{"formula": "cubic strontium hafnate", "sg": "Pm-3m, No. 221", "case": "uniaxial strain ∥ [110]: +0.8%", "xc": "optB88-vdW", "theoretical smallest direct gap [eV]": 4.221, "experiment": "SrHfO3 (Pnma): band gap 6.1 eV (film, spectroscopic ellipsometry)"}
{"formula": "α-Al2O3", "sg": "R-3c", "case": "at 2 GPa", "xc": "GLLB-SC", "theoretical smallest direct gap [eV]": 9.723, "experiment": "Al2O3 (R-3c) at ambient pressure: band gap 9.0 eV"}
{"formula": "SnSSe", "sg": "P6_3mc, No. 186", "xc": "hybrid DFT (HSE06)", "theoretical smallest direct gap [eV]": 1.552}
{"formula": "MgZnO2", "sg": "P3m1", "xc": "revTPSS", "theoretical smallest direct gap [eV]": 1.657, "experiment": "MgZnO2 (alloy, P63mc): band gap 4.5 eV (film)"}
{"formula": "HfSn3O8", "sg": "Pm, No. 6", "case": "using the HfTi3O8 cell parameters", "xc": "PBE0", "theoretical smallest direct gap [eV]": 4.762}
{"formula": "GaAlN2O8", "sg": "C2, No. 5", "case": "under biaxial strain of +1.6% in the (001) plane", "xc": "GW (G0W0 from PBE)", "theoretical smallest direct gap [eV]": 6.943}
{"formula": "cubic MoF6", "sg": "Im-3m", "xc": "hybrid DFT (HSE06)", "theoretical smallest direct gap [eV]": 6.083}
{"formula": "SnBiSbSe4", "case": "2D slab", "xc": "DFT-LDA", "theoretical smallest direct gap [eV]": 0.746}
{"formula": "InGaP2", "sg": "Pmn2_1, No. 31", "case": "uniaxial ε_[100] = +2%, ε⊥ = 0", "xc": "GLLB-SC", "theoretical smallest direct gap [eV]": 1.873, "experiment": "unstrained Ga0.5In0.5P (alloy, F-43m): band gap 1.9 eV (298 K, direct, random alloy (disordered Ga/In))"}
{"formula": "ZnGeO3 (zinc metagermanate)", "sg": "C2/c, No. 15", "xc": "HSE06@PBE", "theoretical smallest direct gap [eV]": 4.175}
{"formula": "KInClBr", "sg": "P4mm, No. 99", "xc": "DFT (PBE)", "theoretical smallest direct gap [eV]": 2.847}
{"formula": "SiO2 (silica)", "sg": "C2/c, No. 15", "xc": "DFT (PBEsol)", "theoretical smallest direct gap [eV]": 5.645, "experiment": "SiO2 (P42/mnm): optical gap 8.75 eV (single crystal, 290 K, optical absorption threshold)"}
{"formula": "MgHg4S5", "sg": "I-4m2", "case": "on the lattice of CdHg4S5", "xc": "B3LYP", "theoretical smallest direct gap [eV]": 1.182}
{"formula": "Pb2Ge2Se3Te", "sg": "Pm, No. 6", "xc": "HSE06@PBE", "theoretical smallest direct gap [eV]": 0.916}
{"formula": "Mg2TiSiO6", "sg": "R3, No. 146", "case": "pressurized to 9 GPa", "xc": "GW (G0W0 from PBE)", "theoretical smallest direct gap [eV]": 5.967}
{"formula": "Ga4Te2SeS", "case": "2D slab, +1% uniaxial strain along the shortest lattice vector", "xc": "HSE06@PBE", "theoretical smallest direct gap [eV]": 2.267}
{"formula": "Li6F5Br", "sg": "P2/m, No. 10", "case": "pressurized to 2 GPa", "xc": "HSE06@PBE", "theoretical smallest direct gap [eV]": 4.482}
{"formula": "Cd7ZnS8", "sg": "P3m1, No. 156", "case": "under biaxial strain of +1.6% in the (11-20) plane", "xc": "PW91", "theoretical smallest direct gap [eV]": 1.116}
{"formula": "W2MoO9", "sg": "P4/mmm, No. 123", "xc": "hybrid DFT (HSE06)", "theoretical smallest direct gap [eV]": 1.509}
{"formula": "ScGa2Y3N6", "sg": "C2/m, No. 12", "xc": "PBE0", "theoretical smallest direct gap [eV]": 3.131}
{"formula": "TiOF2", "sg": "P4/mmm", "case": "at 6 GPa", "xc": "DFT (PBE)", "theoretical smallest direct gap [eV]": 2.240}
{"formula": "SnC", "sg": "P3m1", "xc": "HSE06@PBE", "theoretical smallest direct gap [eV]": 1.395}
{"formula": "Sc2In3GaN6", "sg": "Cm, No. 8", "case": "under biaxial strain of +2.4% in the (001) plane", "xc": "DFT-LDA", "theoretical smallest direct gap [eV]": 1.049}
{"formula": "AlN (aluminum nitride)", "sg": "P6_3/mmc, No. 194", "xc": "PBE+D3", "theoretical smallest direct gap [eV]": 4.984, "experiment": "AlN (F-43m): smallest direct gap 5.93 eV (film, spectroscopic ellipsometry)"}
{"formula": "InGaAlP3", "sg": "P3m1, No. 156", "case": "uniaxial ε_[1-100] = -2.25%, ε⊥ = 0", "xc": "GW (G0W0 from PBE)", "theoretical smallest direct gap [eV]": 1.688}
{"formula": "BaAl2SnO6", "sg": "R32", "case": "at 7.5 GPa", "xc": "PBE0@PBE", "theoretical smallest direct gap [eV]": 2.392}
{"formula": "GaSc2N3", "sg": "P-3m1, No. 164", "xc": "hybrid DFT (HSE06)", "theoretical smallest direct gap [eV]": 3.223}
{"formula": "MgZn3SSe2Te", "sg": "Pm, No. 6", "xc": "optB86b-vdW", "theoretical smallest direct gap [eV]": 0.563}
{"formula": "WMoS3Se", "case": "2D slab, uniaxial strain εyy = -0.8%, y in-plane and ⊥ shortest lattice vector", "xc": "DFT (PBEsol)", "theoretical smallest direct gap [eV]": 1.830}
{"formula": "SnSiO4", "sg": "Pmma, No. 51", "case": "pressurized to 1.5 GPa", "xc": "DFT (r2SCAN)", "theoretical smallest direct gap [eV]": 3.144}
{"formula": "Al2CS", "sg": "R3m, No. 160", "case": "uniaxial ε_[11-20] = +2%, ε⊥ = 0", "xc": "PBE0", "theoretical smallest direct gap [eV]": 3.338}
{"formula": "sinoite (disilicon dinitride oxide)", "xc": "hybrid DFT (HSE06)", "theoretical smallest direct gap [eV]": 6.527}